Computed values

Formula  Symmetry  System  measured  Method  Theoretical bandgap energy [eV]
Mg5Zn4  I4/mmm, no. 139  (100)-oriented surface, 13.1 Å thick film  -  HSEsol  0.00
AgBiIn  Immm, no. 71  (100)-oriented surface, 8.3 Å thick film  -  DFT-r2SCAN  0.00
Sn3SiGe2N8  Cm  -  -  evGW0@r2SCAN  2.01
BeCl3Tl  C2/m, no. 12  (110)-oriented surface, 13.5 Å thick film  -  r2SCAN+SOC  4.37
BiZr  P4/nmm, no. 129  (001)-oriented surface, 18.8 Å thick film  -  DFT-r2SCAN  0.00
C4Ta3Ti  -  slab cut parallel to the (11-20) plane, thickness ≈ 8 Å, indexed as {110} in the underlying cubic cell, V substituted for the outermost Ta  -  DFT-HSE06  0.00
epsilon-Cu3Sn  Pmmn  -  Cu3Sn (Cmcm): band gap 0 eV (metallic, no gap)  vdW-DF2  0.00
FeP2RhSr  I-4m2, no. 119  -  -  WC  0.00
CaCu2Al  -  (11-20) film, about 10 Å thick, with Ga for the outermost Al  -  DFT-HSE06  0.00
CsGeBiBr6  P312  (11-20) surface, 10.9 Å film  -  HSE12s  3.51
AgAl5Se8  P-42m, no. 111  -  -  GW (G0W0@PBEsol)  2.33
MgLaIr2Ge2  P-3m1  (10-10) surface, 11.2 Å film  -  DFT-PBEsol  0.00
Au2PbY2  P4_2/mnm, no. 136  (100)-oriented surface, 15.9 Å thick film  -  DFT-PBEsol  0.00
Al6Cu  I4/mmm, no. 139  (001)-oriented surface, 13.4 Å thick film  -  DFT-r2SCAN  0.00
Rb2LiVS4  Fddd  (010) surface, 13.0 Å film  -  DFT-HSE06  2.29
ordered In0.5Al0.5S  C2, no. 5  (100)-oriented surface, 5.0 Å thick film  -  DFT-HSE06  3.47